DFT results

At the PBE+U level, monoclinic MnFeS2O8 in C2/m shows a largest local magnetic moment (spin contribution) of 4.571 μ_B.
According to PBE, Vac_Si (q = 0) in rhombohedral Ge3Si3N8 in R3 (28-atom supercell) (remark: doubtful) has a largest local magnetic moment (spin contribution) of 0.493 μ_B.
At the LDA level, orthorhombic CrSBr in Pmmn shows a largest local magnetic moment (spin contribution) of 3.139 μ_B. In the lab, it shows an ordered moment of 3.09 μB (orthorhombic FeOCl-type, for Cr, 1.8 K, neutron powder diffraction).
According to PBE, rhombohedral Ti2FeCoO6 in R3 has a largest local magnetic moment (spin contribution) of 3.682 μ_B.
At the PBE level, the (1 0 0) face of orthorhombic TiVO4 in Cmmm (6.4-Å-thick slab) shows a largest local magnetic moment (spin contribution) of 0.967 μ_B.
At the PBE+U level, the (1 0 0) face of tetragonal GdPd2P2 in I4/mmm (8.2-Å-thick slab) shows a largest local magnetic moment (spin contribution) of 6.968 μ_B.
At the rev-vdW-DF2 level, monoclinic Co3Cl5Br in Cm shows a largest local magnetic moment (spin contribution) of 2.478 μ_B.
According to PBEsol, P_Se in tetragonal Bi2O2Se in I4/mmm (site fraction 1/5) has a largest local magnetic moment (spin contribution) of 0.415 μ_B.
At the PBE level, Cu2SeSO8 in Amm2 shows a largest local magnetic moment (spin contribution) of 0.640 μ_B.
According to PBE, the (11-20) face of rhombohedral AgCrSe2 in R3m (3.8-Å-thick slab) has a largest local magnetic moment (spin contribution) of 2.840 μ_B.
According to revTPSS, Mn3Si in Fm-3m has a largest local magnetic moment (spin contribution) of 1.678 μ_B. Experimentally, Mn3Si (Fm-3m) has an ordered moment of 0.2 μB (Heusler type, for Mn, Mn II site, approximate).
At the PBEsol level, Na2NiO2 in P-3m1 (remark: doubtful: the moment doesn't fit the electron count, so bands are partly filled on this k-mesh) shows a largest local magnetic moment (spin contribution) of 1.005 μ_B.